First-principles data

PBEsol gives the (110) surface of Sc2GaAlN4 (P4/mmm) (6.5 Å film) a mean nearest-neighbour distance of 2.067 Å, a film thickness measured between the outermost atomic centers of 4.365 Å and a shortest interatomic distance of 1.943 Å.
PBEsol gives Al5PAs4 (Imm2) an a-axis length of 3.990 Å, a cell parameter along the b axis of 19.94 Å, a cell length c of 5.633 Å, a calculated density of 3.451 g/cm^3, a mean nearest-neighbour distance of 2.424 Å and an average bond length from As to its 4 closest atoms of 2.455 Å.
PBE+D3(BJ) gives neutral V_{S} (site 1 of 3) in Nb2S3Se (P3m1) (24-atom cell) (remark: doubtful) a near-Fermi-level density of states (DOS, window half-width ≈ 0.4 eV) of 0.561 states/eV per atom.
r2SCAN predicts that the (10-10) surface of Zr2CN (R-3m) (5.6 Å film) has a near-Fermi-level density of states (DOS, window half-width ≈ 0.2 eV) of 0.548 states/eV per atom.
PBE+D3(BJ) predicts that a sheet of WMoS2Se2 (Cm) (1 layer) has an electron affinity (EA) of 3.70 eV.
PBEsol predicts that Ge3Si2C (Cm) has a near-Fermi-level density of states (DOS, window half-width ≈ 0.4 eV) of 0.117 states/eV per atom.
PBE predicts that a Ru2Si(001) slab (Pnma) (7.4 Å film) (remark: doubtful: it includes the strain energy of another functional's geometry) has a specific surface energy of 2.47 J m-2.
PBE+D3(BJ) gives a two-dimensional crystal of SbGaSe2Te (R3m) (1 layer) a cleavage energy E_cl of 0.47 J m-2.
Experimentally, bulk ZrO2 (tetragonal, P42/nmc) has a band gap of 5.8 eV. HSE06@PBE predicts that the (100) surface of ZrO2 (P42/nmc) (5.4 Å film) has a calculated band gap of 4.51 eV.
PBE+D3(BJ) gives As_{Te} in GaIn3TeSe3 (P3m1) (1 in 4) (remark: doubtful: the moment doesn't fit the electron count, so bands are partly filled on this k-mesh) a M_tot per cell of 0.555 μ_B and a highest spin moment of any atom of 0.036 μ_B.
PBEsol predicts that a FeNi(100) slab (C2) (8.1 Å film) has a near-Fermi-level density of states (DOS, window half-width ≈ 0.2 eV) of 0.903 states/eV per atom, a spin polarization P close to the Fermi level of -69.45 % and a highest spin moment of any atom of 2.777 μ_B.
In experiments on PtSb (P63/mmc), the formation enthalpy is -0.545 eV/atom (298.15 K, direct synthesis calorimetry). PET-MAD-S 1.6 (machine-learned potential) predicts that stumpflite (PtSb) has a heat of formation of -0.43 eV per atom.